First-principles data

## WSb14O24 (No. 1)
r2SCANh results
average volume per atom: 18.2 A^3/atom

## Li3Mn2Cl8 (No. 12)
r2SCAN+U+rVV10 results
average volume per atom: 20.1 A^3/atom

## Y2Ir5P2 (No. 123)
r²SCAN results
average volume per atom: 16.1 A^3/atom

## Li2ZnGeS4 (No. 82)
HSE results
average volume per atom: 20.1 A^3/atom
experiment: Li2ZnGeS4 (Pc): volume = 19.84 Å³/atom (296 K, diffraction)

## Sc3MgAg4 (I4/mmm), no spin
r²SCAN results
average volume per atom: 19.4 A^3/atom

## PdCrTiO6 (P42nm)
r2SCAN+U results
average volume per atom: 10.2 A^3/atom

## Cu3Zn2Al (No. 65)
r²SCAN results
average volume per atom: 12.6 A^3/atom

## Sc5Ge4 (No. 62)
GGA-PBEsol results
average volume per atom: 19.1 A^3/atom

## Ti5FeCo6 (No. 71)
r²SCAN results
average volume per atom: 13.0 A^3/atom

## ZnCrF5 (C2/c)
r2SCAN+U results
average volume per atom: 12.1 A^3/atom

## CsAsCl4 (No. 4)
r²SCAN results
average volume per atom: 33.7 A^3/atom

## Zr3Be2B4 (No. 189)
r²SCAN results
average volume per atom: 11.2 A^3/atom

## YMn3Al4O12 (Im-3)
r2SCAN+U results
average volume per atom: 9.2 A^3/atom

## TbOsB2 (Pnma)
r²SCAN results
average volume per atom: 12.5 A^3/atom

## K3Au3Sb2 (No. 166)
rev-vdW-DF2 results
average volume per atom: 29.9 A^3/atom
experiment: volume = 29.83 Å³/atom (diffraction)

## BaCuGa (P63/mmc)
r²SCAN results
average volume per atom: 26.7 A^3/atom

## Sc6FeSb2 (No. 189)
r²SCAN results
average volume per atom: 22.2 A^3/atom
experiment: volume = 21.81 Å³/atom (diffraction)

## CaCoZr(PO4)3 (No. 161)
r2SCAN+U results
average volume per atom: 13.4 A^3/atom

## VCrAs2 (No. 26)
r²SCAN results
average volume per atom: 16.4 A^3/atom

## SmZnPO (R-3m)
r²SCAN results
average volume per atom: 17.2 A^3/atom

## Pa3Si (Pm-3m)
r²SCAN results
average volume per atom: 21.9 A^3/atom

## Sc5Ga2Bi2 (Cmce)
r2SCAN+rVV10 results
average volume per atom: 22.7 A^3/atom

## CaAu (No. 63)
r2SCAN+rVV10 results
average volume per atom: 24.8 A^3/atom

## Pm4HgS2 (P63/mmc)
r2SCAN+rVV10 results
average volume per atom: 27.3 A^3/atom

## Tl2Cu2SnTe4 (No. 42)
r2SCAN+rVV10 results
average volume per atom: 28.2 A^3/atom

## Na3Nb12O31 (Pm)
r²SCAN results
average volume per atom: 12.9 A^3/atom

## MoCr3 (No. 63)
r²SCAN results
average volume per atom: 13.5 A^3/atom

## LaPtI (No. 164)
r²SCAN results
average volume per atom: 33.8 A^3/atom

## hexagonal Y2O2S
HSE results
average volume per atom: 16.3 A^3/atom

## Ti4Co25 (No. 217)
r²SCAN results
average volume per atom: 11.4 A^3/atom

## BiMoO4 (No. 52)
r²SCAN results
average volume per atom: 13.5 A^3/atom

## Ag2CdGeS4 (Pmn21)
r2SCAN+rVV10 results
average volume per atom: 22.6 A^3/atom